Computed values

Compound & Symmetry & System & Method & Remark & Result & observed \\
\hline
tetragonal PbSrTi$_{2}$O$_{6}$ & #123 & - & WC & - & directionally averaged hole effective mass (harmonic mean) 0.488 m_e & - \\
trigonal Al$_{4}$B$_{2}$N$_{3}$Sb$_{3}$ & #156 & in the unit cell of Al$_{4}$B$_{2}$N$_{3}$As$_{3}$ & DFT-LDA & - & N(E) within ~0.4 eV of E$_{F}$ 0.261 states/eV per atom & - \\
rhombohedral Mo$_{2}$Pt & #155 & - & GGA-PBEsol & - & N(E) within ~0.2 eV of E$_{F}$ 0.847 states/eV per atom & - \\
fluorite CdF2 & Fm-3m & +2.4% biaxial strain in the (111) plane, other dimensions held & PBE+D3 & - & calculated VBM–CBM gap 2.8 eV & unstrained CdF2 (cubic fluorite, Fm-3m): band gap 8.0 eV \\
orthorhombic Sc$_{2}$ZrAs$_{2}$S$_{2}$ & #47 & -1.5% equibiaxial strain in (010) & GGA-PBEsol & - & a 5.088 angstrom; unit-cell edge length b 5.292 angstrom; c 5.222 angstrom; calculated density 4.667 g/cm3; average nearest-neighbor distance 2.553 angstrom; shortest As–X distance (X in the first shell) 2.544 angstrom & - \\
Ba2YNbO6 & Fm-3m & +0.5% biaxial strain in the (111) plane & r²SCAN & - & calculated smallest direct gap 3.482 eV & unstrained Ba2YNbO6 (Fm-3m): band gap 3.8 eV (powder, diffuse reflectance) \\
Ta3SbO10 & Pm & +2.25% uniaxial strain along [010], other dimensions held & GGA-PBE & - & effective mass of electrons 0.64 m_e & - \\
rock-salt YAs & Fm-3m & - & PW91 & - & mean atomic volume 25 A^3/atom & volume 24.21 Å³/atom (diffraction) \\
trigonal ScYAl$_{2}$O$_{6}$ & #164 & -2% equibiaxial strain in (0001) & GGA-PBE & - & mean atomic volume 11 A^3/atom & - \\
triclinic HfZr$_{3}$S$_{8}$ & #1 & uniaxial strain ε = -0.8% along [100] & GGA-PBEsol & - & calculated smallest direct gap 0.990 eV & - \\
trigonal TiSSe & #164 & uniaxial strain ε = -2% along [1$\bar{1}$00] & DFT-LDA & - & calculated VBM–CBM gap 0.0 eV & - \\
3R-molybdenum diselenide & - & - & GFN1-xTB (tight binding) & doubtful: it relaxed to a cell whose proportions differ from the given one's by over 8% & lowest zone-centre optic mode frequency (negative when imaginary) 131.3 cm^-1 & - \\